Simulation summary

Q: What does TM give for SnGeS2Se2 (space group Cm)?
A: The theoretical band-gap energy is 0.60 eV.

Task: estimate the DFT-HSE06 result for a (100) film of Fe4Pt2Pd2Ni (about 11 Å thick (on the ordered crystal's own axes), with Mn for the outermost Pd).
Answer: DOS within ~0.2 eV of E_F 0.269 states/eV per atom, spin polarization P close to the Fermi level -22.79 % and maximum site-projected spin moment 4.221 μ_B

Q: What does r2SCAN+SOC give for MgZrAg(100) surface (space group P4/nmm, #129) (11.5 Å film)?
A: The theoretical band-gap energy is 0.00 eV.

Q: What does r2SCAN+D3(BJ) give for an ultrathin sheet of sodium hexachlorozirconate(IV) (space group R-3, #148) (2 layers)?
A: The direction-averaged hole mass m_h (harmonic mean) is 4.968 m₀.

Q: What does DFT (LDA) give for CrRu2Zn (space group P4/mmm)?
A: The DOS within ~0.2 eV of E_F is 0.939 states/eV per atom and the mean Fermi speed is 2.907 10⁵ m/s.

Q: What does BEEF-vdW give for the (10-10) surface of CaAgBi (space group P63mc) (16.7 Å film) (remark: doubtful: it includes the strain energy of another functional's geometry)?
A: The E_surf is 0.68 J m⁻².

Task: estimate the DFT-PBEsol result for ordered Mg0.5Hg0.25Zn0.25Se (space group I-42m, #121).
Answer: cell parameter a 5.936 Å, unit-cell parameter c 11.71 Å, mass density 5.077 g/cm³, average nearest-neighbor distance 2.504 Å and average distance from Se to its 4 nearest neighbors 2.561 Å

Task: estimate the TASK result for Ti-site Hf in titanium orthosilicate (space group F-43m, #216) (12.5% Hf).
Answer: theoretical widest DOS gap near the Fermi level E_F 5.178 eV and theoretical occupied-unoccupied gap 5.178 eV

Task: estimate the DFT-PBEsol result for Sc-site Nb in Sc2Zn3In3 (space group Pmmm, #47) (25% Nb).
Answer: DOS within ~0.4 eV of E_F 0.372 states/eV per atom

Task: estimate the WC result for a (100)-oriented slab of Pb4CdTe5 (about 8 Å thick ({322} on the underlying cubic axes), with Se for the outermost Te).
Answer: IP 4.52 eV

Task: estimate the DFT-HSE06 result for a neutral In vacancy defect in Sc10In3Sb3 (space group P-62m, #189) (32-atom cell, from the pure elements) (remark: doubtful: it includes the strain energy of another functional's geometry).
Answer: energy of formation 2.77 eV

Task: estimate the HISS result for Bi2Te2Se(001) surface (space group P21/m, #11) (11.9 Å film).
Answer: theoretical E_g (direct) 0.990 eV
In the lab, bulk Bi2Te2Se (kawazulite, rhombohedral tetradymite-type, R-3m) shows a band gap of 0.3 eV (single crystal, 295 K, infrared reflectance with Kramers-Kronig analysis).

Q: What does DFT (LDA) give for Pb3Ga3Ge2SbO14 (space group P321, #150)?
A: The theoretical widest DOS gap near the Fermi level E_F is 2.572 eV and the theoretical occupied-unoccupied gap is 2.572 eV.

Q: What does DFT-r2SCAN give for As substituting for Sn in Pd7Sn (space group Fm-3m) (1 in 4)?
A: The ΔE_sub is 1.03 eV.

Task: estimate the DFT-HSE06 result for Sc3Cu2Al(101) surface (space group P4/mmm, #123) (6.1 Å film) (remark: doubtful).
Answer: DOS within ~0.2 eV of E_F 0.573 states/eV per atom

Task: estimate the PET-MAD-S 1.6 (machine-learned potential) result for TiRh6Al5 (space group Cmmm).
Answer: ΔH_f -1.13 eV per atom

Q: What does r2SCAN+D3(BJ) give for TaW2S4Se2 (space group Cm, #8)?
A: The cell parameter a is 12.58 Å, the b is 3.270 Å, the unit-cell parameter c is 9.793 Å, the mass density is 8.017 g/cm³, the average nearest-neighbor distance is 2.436 Å and the lattice angle β of the conventional cell is 120.9 °.

Task: estimate the r2SCAN+SOC result for a sheet of SnSb3Te6 (space group Cm) (1 layer).
Answer: electron work function 4.84 eV

Q: What does PBEsol+DMFT give for S-site P (site 3 of 3) in Y3NiAlS7 (space group P63, #173) (1 in 14)?
A: The largest persistent d-electron local moment in the paramagnet is 1.526 μ_B and the largest instantaneous d-shell magnetic moment is 1.703 μ_B.

Task: estimate the DFT-HSE06 result for CsK2At3 (space group P-3m1).
Answer: ΔH_f -1.74 eV per atom

Task: estimate the DFT-r2SCAN result for a neutral N vacancy defect (next to 2 Al, 3 In and 1 Sc) in ordered Sc0.5In0.375Al0.125N (space group Pm, #6) (32-atom cell).
Answer: average outward movement of the atoms coordinating the defect site 0.046 Å and displacement d_max of the most displaced host atom 0.177 Å

Task: estimate the DFT-HSE06 result for Li2UN2 (space group P-3m1, #164).
Answer: maximum site-projected spin moment 1.613 μ_B

Task: estimate the DFT-r2SCAN result for Sr substituting for Ti (next to 10 Pd and 4 Ti) in Ti3Pd5 (space group P4/mmm) (1 in 12).
Answer: cell parameter a 3.316 Å, unit-cell parameter c 11.57 Å, average distance from the dopant site to its 14 nearest neighbors 3.044 Å and change in cell volume per atom 3.228 %

Task: estimate the DFT-PBEsol result for Cr2HfVN4(11-20) surface (space group R3m, #160) (6.0 Å film).
Answer: DOS within ~0.2 eV of E_F 0.549 states/eV per atom, spin polarization P close to the Fermi level 5.99 % and maximum site-projected spin moment 1.691 μ_B